Computed values

Compound & Symmetry & Functional & Remark & Volume per atom [Å^3/atom] & lab value \\
\hline
BeTlBr3 & C2/m & DFT-r2SCAN & - & 29.7 & - \\
Ba2PtCu & R3m & PET-MAD-S 1.6 (machine-learned potential) & - & 36.1 & - \\
W$_3$VNb$_4$ & Cmmm & DFT-HSE06 & - & 16.3 & - \\
Zn$_3$AuIr$_2$ & P4/mmm & PET-OMat-S (machine-learned potential) & - & 14.6 & - \\
SnAuPd$_4$As$_2$ & Immm & PET-MAD-S 1.6 (machine-learned potential) & - & 17.3 & - \\
scandium monogermanide & P2$_1$/m & DFT-r2SCAN & - & 19.1 & - \\
Cd$_2$MgSe$_3$ & Cc & PET-OMat-S (machine-learned potential) & - & 28.9 & - \\
orthorhombic CaTaNO2 & No. 26 & DFT-r2SCAN & - & 12.6 & - \\
NiTiSi & P$\bar{6}$2m & DFT-PBEsol & - & 12.8 & NiTiSi (Pnma): volume = 13.19 Å³/atom (diffraction) \\
Pt$_3$AgTa & Cm & DFT-PBEsol & - & 15.6 & - \\
Cu$_2$NiSc$_3$ & Cmmm & r²SCAN+rVV10 & - & 16.3 & - \\
YAu3 & Pmmn & DFT-r2SCAN & - & 19.8 & - \\
GaHf$_4$Si & I422 & DFT-r2SCAN & - & 19.1 & - \\
InCu$_2$LaO$_4$ & P$\bar{3}$m1 & MACE-MPA-0 (machine-learned potential) & - & 16.6 & - \\
Pb$_2$MgS$_2$Se & P3m1 & DFT-r2SCAN & - & 24.6 & - \\
BiAs$_2$SbSe$_2$Te$_4$ & Pm & HSE06+D3 & - & 29.1 & - \\
ordered Cs$_{0.5}$Rb$_{0.5}$KLu$_2$P$_2$O & Amm2 & MACE-MPA-0 (machine-learned potential) & - & 25.9 & - \\
CoZr$_2$Sc & Pnma & DFT-PBEsol & - & 19.4 & - \\
ordered Nb$_3$Se$_{0.5}$S$_{1.5}$ & Amm2 & GFN1-xTB (tight binding) & doubtful: it relaxed to a cell whose proportions differ from the given one's by over 8% & 16.7 & - \\
ordered In$_{0.2}$Ga$_{0.6}$Al$_{0.2}$P$_{0.8}$Sb$_{0.2}$ & Pm & MACE-MPA-0+D3(BJ) (machine-learned potential) & - & 22.8 & - \\
W4Te3S5 & Cm & rVV10 & - & 21.7 & - \\
Ir$_2$FeInO$_7$ & Imma & DFT-r2SCAN & not the ground state; doubtful & 10.9 & - \\
TiV2C & Cmcm & DFT-r2SCAN & - & 11.5 & - \\
InKP & P$\bar{1}$ & PET-MAD-S 1.6+D3(BJ) (machine-learned potential) & - & 28.4 & - \\